{"formula": "orthorhombic V2O5", "sg": "Pmmn, No. 59", "xc": "B3LYP", "calculated minimum direct band gap [eV]": 4.25, "experiment": "smallest direct gap = 2.3 eV (powder, diffuse reflectance)"}